* defect chalcopyrite HgGa2Se4 (I-4): DFT-r2SCAN lattice constant a 5.811 Å, unit-cell parameter c 10.85 Å, crystal density 5.947 g cm⁻³, avg. NN distance r_NN 2.460 Å, smallest first-neighbour distance of mercury 2.677 Å, maximum distance from Hg to its first-shell neighbors 2.677 Å; vs experiment: a = 5.715, c = 10.78 Å (defect chalcopyrite, 298 K), density = 6.18 g/cm³ (defect chalcopyrite)
* eta-AuSn4 (Ccce), [010]–[001] shear strain: +3%: DFT-r2SCAN calculated bandgap 0.00 eV
* In2Ga5PAs6 (R3m): AK13 hole effective mass (harmonic mean over directions) 0.251 m_0
* tetragonal Fe4Co3Ni (I4/mmm): MACE-MPA-0 (machine-learned potential) E_form -0.02 eV per atom
* cubic VRu7 (Fm-3m), cell parameters taken from VNi7: DFT-PBEsol polycrystalline P-wave velocity 9.325 km/s, isotropic aggregate V_S 4.815 km/s, Debye characteristic temperature from elastic data 731.4 K
* AuCu I, -0.8% [110] uniaxial strain: WC average volume per atom 14.5 Å³/atom; vs experiment: unstrained AuCu (P4/mmm): volume = 14.39 Å³/atom (diffraction)
* A15 V3Si (Pm-3n), +1% uniaxial strain along [110]: SCAN+rVV10 density of electronic states g(E) within roughly 0.2 eV on either side of the Fermi level 1.415 states/eV per atom
* rhombohedral IrNi2Ge4 (R-3m): GAM average volume per atom 15.6 Å³/atom
* SrBi2O6 (P-31m), at 7.5 GPa: GLLB-SC hole effective mass (harmonic mean over directions) 4.122 m_0
* CuHg2GaSe3S (Cm), Cm order with 50% unlike pairs: DFT-PBEsol E_form -0.35 eV per atom
* rhombohedral LaCdPSe (R-3m), cell parameters taken from LaCdPS: r²SCANh calculated direct band gap 1.354 eV
* WAlO4 (C2/m), +3% biaxial strain in the (100) plane, other dimensions held: GLLB-SC (remark: doubtful) hole effective mass (harmonic mean over directions) 7.323 m_0